First-principles data

wurtzite BP in P63mc; r²SCAN0; calculated energy band gap: 2.49 eV; vs experiment: BP (F-43m): band gap 2.0 eV (298 K)
hexagonal SnNi3, +1.6% biaxial strain in the (0001) plane; hybrid DFT (HSE06); calculated energy band gap: 0.00 eV; vs experiment: unstrained SnNi3 (P63/mmc): band gap 0 eV (metallic, no gap)
SrSiNb2O8 in C2/m; hybrid DFT (HSE06); calculated energy band gap: 5.83 eV
CdAg2SiS2Te2 in Fmm2; HISS+SOC; calculated energy band gap: 1.22 eV
chalcopyrite CuGaSe2 in I-42d; r²SCAN0; calculated energy band gap: 2.23 eV; vs experiment: band gap 1.65 eV (chalcopyrite)
In7As4Sb3 in R3m; HISS+SOC; calculated energy band gap: 0.00 eV
InAg5Ge in P4/mmm; hybrid DFT (HSE06); calculated energy band gap: 0.00 eV
GdKTe2 in R-3m, +1.6% uniaxial strain along [0001]; TASK; calculated energy band gap: 1.99 eV
WVNbTi in F-43m; DFT (PBEsol); calculated energy band gap: 0.00 eV
Al2In2N3Sb in Pm, +3% biaxial strain in the (100) plane; hybrid DFT (HSE06); calculated energy band gap: 0.00 eV
Cs4Na2Li2TeSe3 in Fmm2; B3LYP; calculated energy band gap: 3.24 eV
AlTaTiC in P-3m1; PBEsol+DMFT; calculated energy band gap: 0.00 eV
SiO2 in P6322; QSGW; calculated energy band gap: 10.28 eV; vs experiment: SiO2 (quartz, P3121): band gap 9.0 eV (approximate)
SnV2 in I4/mmm; HSEsol; calculated energy band gap: 0.00 eV
YHf2Rh3 in P4/mmm; HISS+SOC; calculated energy band gap: 0.00 eV
BeHgS2 in Pmc21; hybrid DFT (HSE06); calculated energy band gap: 2.15 eV
Fe3MnCo4 in Im-3m; DFT (r2SCAN); calculated energy band gap: 0.00 eV
Au4RbKCs2Se4 in Imm2, -1% uniaxial strain along [100]; WC; calculated energy band gap: 1.64 eV
orthorhombic InYO3, +2.25% shear strain between [001] and [010]; DFT (PBEsol); calculated energy band gap: 2.77 eV; vs experiment: unstrained InYO3 (P63cm): band gap 3.8 eV (powder, diffuse reflectance edge)
AlB4N5 in I-4, at 6 GPa; PBEsol+D3(BJ); calculated energy band gap: 3.84 eV
BaSi2 in P6/mmm, +1% uniaxial strain along [11-20], other dimensions held; DFT (r2SCAN); calculated energy band gap: 0.00 eV; vs experiment: unstrained BaSi2 (phase not stated): band gap 1.3 eV (indirect, approximate)
ordered VMo0.75W0.25 in Fmmm; HSEsol; calculated energy band gap: 0.00 eV
PbHg3ZnTe5 in R3m, on the lattice of CdHg3ZnTe5; DFT (r2SCAN); calculated energy band gap: 0.37 eV
TiSiO4 in Cmmm; hybrid DFT (HSE06); calculated energy band gap: 2.68 eV
chalcopyrite InCuS2, +3% biaxial strain in the (001) plane; hybrid DFT (HSE06); calculated energy band gap: 1.11 eV; vs experiment: unstrained InCuS2 (chalcopyrite, I-42d): band gap 1.53 eV
Au2Rb5CsBr4 in C2/m, -0.5% biaxial strain in the (001) plane; GW (G₀W₀@r²SCAN); calculated energy band gap: 5.51 eV
tetragonal WCaO4; DFT (LDA); calculated energy band gap: 4.04 eV
Al3In3P2As4 in P3m1; hybrid DFT (HSE06); calculated energy band gap: 1.33 eV
Pb3S2Te in P-3m1; DFT (r2SCAN); calculated energy band gap: 0.83 eV
Pt4Mo in I4/m; HSE03; calculated energy band gap: 0.00 eV
PtIrWV in Pmmm, on the lattice of VWIrNi; HSE12; calculated energy band gap: 0.00 eV
Te in P3121; DFT (r2SCAN); calculated energy band gap: 0.48 eV; vs experiment: band gap 0.33 eV (bulk)